{"compound": "FeNiP", "space_group": "P-62m, No. 189", "method": "LDA+SOC", "calculated band gap [eV]": 0.00}
{"compound": "MnNiP4", "space_group": "P2/m, No. 10", "method": "TM", "mean density of states in a window of roughly ±0.2 eV centred on EF [states/eV per atom]": 0.147}
{"compound": "PdPtSb2", "space_group": "P-3m1, No. 164", "method": "r2SCAN+rVV10", "calculated band gap [eV]": 0.00}
{"compound": "VRhGa", "space_group": "I4mm, No. 107", "method": "DFT-HSE06", "E_f [eV/atom]": -0.56}
{"compound": "SbNS2Cl6", "space_group": "Immm, No. 71", "system": "external pressure of 2 GPa", "method": "PBEsol+D3", "remark": "without LO-TO splitting", "highest-frequency Γ mode without LO–TO splitting [1/cm]": 1519}
{"compound": "IrNiSi2", "space_group": "Pmn21, No. 31", "method": "DFT-r2SCAN", "D_calc [g/cm^3]": 9.627, "mean nearest-neighbor separation [Å]": 2.349, "lattice parameter a [Å]": 3.447, "unit-cell edge length b [Å]": 5.226, "c-axis length [Å]": 5.881, "mean Ni-site bond distance (CN = 10) [Å]": 2.563}
{"compound": "LaSbO4", "space_group": "I41/a, No. 88", "method": "RPA@r2SCAN", "E_f [eV/atom]": -2.53}
{"compound": "ferroelectric LiNbO3", "space_group": "R3c, No. 161", "system": "biaxially strained by -1% in the (0001) plane", "method": "BLYP", "volume [Å^3/atom]": 11.2, "experiment": "unstrained LiNbO3 (R3c): volume = 10.63 Å³/atom (293 K, diffraction)"}